Computed values

According to vdW-DF-C09, MgO3Zn2 (space group P3m1) has a formation energy of -2.02 eV per atom.
At the r²SCAN level, Cu3O5Zn2 (space group R-3m) shows a density of states within about 0.2 eV of the Fermi level of 0.434 states/eV per atom, a spin polarisation near the Fermi level of -99.74 % and a largest spin moment on one atom of 0.639 μB.
According to GGA-PBE, a two-dimensional (2D) nanosheet of titanium tribromide (uniaxial Δa/a_0 = -1.5%, with a the shortest lattice vector) has a density of states within about 0.2 eV of the Fermi level of 0.420 states/eV per atom, a spin polarisation near the Fermi level of 99.88 %, a largest spin moment on one atom of 0.737 μB, an energy relative to the unstrained cell of 0.728 meV/atom and a uniaxial stress, positive in tension of -0.412 N/m.
At the GGA-PBEsol level, GeSb4Si2 (space group P2_1/m) shows a density of 4.646 g/cm³, a mean distance to the nearest neighbour of 2.640 Å, a lattice constant a of 10.86 Å, a lattice constant b of 4.033 Å, a lattice constant c of 10.89 Å and a β of the conventional cell of 112.6 °.
At the HSE06 level, BaO9Sr2Zr3 (space group P4/mmm) (lattice parameters set to BaSr2Ti3O9 values) shows a calculated band gap of 5.08 eV.
At the LDA (VWN) level, Ge2IrPt3Si2 (space group Pm) shows a density of states within about 0.2 eV of the Fermi level of 0.252 states/eV per atom.
According to CHGNet 0.3.0 (machine-learned potential), Fe2O6PbZr (space group R3) (remark: without LO-TO splitting) has a highest zone-center phonon frequency of 626 cm⁻¹.
According to GGA-PBEsol, BCNb4O2 (space group P-3m1) has a density of states within about 0.2 eV of the Fermi level of 0.337 states/eV per atom.
At the GGA-PBE level, rock-salt potassium fluoride ((001) biaxial strain, ε = +1.6%) shows a calculated smallest direct gap of 6.096 eV. Experiment gives unstrained KF (rocksalt, Fm-3m) a band gap of 10.7 eV.
At the r²SCAN level, AuInFe4Se8 (space group F-43m) shows a net magnetic moment of 0.58 μB per atom.
At the GLLB-SC level, AlGaP2 (space group R3m) (uniaxial ε_[1-100] = +3%, ε_⊥ = 0) shows a hole mass (harmonic mean over directions) of 0.298 m_e.
According to HSE06, a sheet of BN has a calculated smallest direct gap of 6.096 eV.
At the CHGNet 0.3.0 (machine-learned potential) level, L12 GaNi3 shows a shear modulus (Hill average) of 34.61 GPa, a Young's modulus (Hill average) of 97.46 GPa, an elastic constant C11 of 200.3 GPa, an elastic constant C12 of 164.1 GPa, an elastic constant C44 of 53.39 GPa and a Poisson's ratio (Hill average) of 0.408. Measurements on it find a C11 of 191.1 GPa (rectangular parallelepiped resonance), a C12 of 123.2 GPa (rectangular parallelepiped resonance) and a C44 of 107.5 GPa (rectangular parallelepiped resonance).
According to GGA-PBE, pilsenite (Bi4Te3) (space group R-3m) (+3% biaxial strain in the (0001) plane, other dimensions held) has a mean distance to the nearest neighbour of 3.167 Å, a shortest distance from Te to its first shell of neighbours of 3.145 Å and a longest distance from Te to its first shell of neighbours of 3.336 Å.
According to r2SCAN+rVV10, nickel oxide (space group P4/nmm) has a volume of 10.2 Å³ per atom. In the lab, NiO (Fm-3m) shows a volume of 9.11 Å³/atom (diffraction).
According to GGA-PBEsol, CaMg2PBi (space group P3m1) (+2.4% biaxial strain in the (11-20) plane) has a lowest optical phonon at the zone centre (negative if imaginary) of 95.81 cm⁻¹.